Simulation summary

Compound, Space group, System, experiment, Theory, Remark, Result
TiCoNi4Al4(010) surface, No. 8, 8.1 Å slab, -, HISS, -, electronic DOS in a window of about ±0.2 eV centered on the Fermi energy 0.347 states/eV per atom
Sn5Se6, C2/m, "(010) surface, 18.4 Å film", -, DFT-LDA, -, electronic DOS in a window of about ±0.2 eV centered on the Fermi energy 0.272 states/eV per atom
KHS, Pmc21, -, -, DFT (PBEsol), -, cell volume per atom 30.7 A^3/atom
Bi2S3O12, No. 15, -, "a = 17.338, b = 6.778, c = 8.31 Å (X-ray powder diffraction, on the paper's own axes)", DFT (PBEsol), -, lattice parameter a 17.40 Å; unit cell dimension b 6.813 Å; c lattice constant 8.295 Å; conventional unit cell angle β 101.8 deg
ordered KI0.5Cl0.5, No. 123, -, -, r2SCAN meta-GGA, -, elastic-constant Debye temperature TD 170.5 K
orthorhombic CuGeO3, No. 51, "H_O (3-fold site), 1 in every 18 substituted", -, rVV10, not the ground state, net spin magnetisation per cell 5 μ_B; largest atomic spin magnetic moment 0.642 μ_B
MgWO4, No. 15, -, "MgWO4 (wolframite, P2/c): bulk modulus = 160 GPa (powder, high-pressure x-ray diffraction)", PET-OMat-S+D3(BJ) (machine-learned potential), -, K0 56 GPa
TlSe-type In0.5Ga0.5Te, No. 140, "Sn_Te, 1 in every 16 substituted", -, SCAN+rVV10, doubtful: it includes the strain energy of another functional's geometry, ΔE_sub 1.41 eV
Nb4Ru5Zn, P4/mmm, "(110) surface, 4.4 Å film", -, vdW-DF2, -, work function φ 4.74 eV
WRhPt(100) surface, No. 107, 5.5 Å slab, -, MS-PBEl, -, calculated Eg 0.00 eV
NbMo2Rh, No. 40, -, -, DFT (PBEsol), -, cell volume per atom 15.5 A^3/atom
enargite Cu3AsS4, -, "Pb_Cu (site 1 of 2), 1 in every 12 substituted", -, HSE06 hybrid DFT, -, ΔE_sub 1.42 eV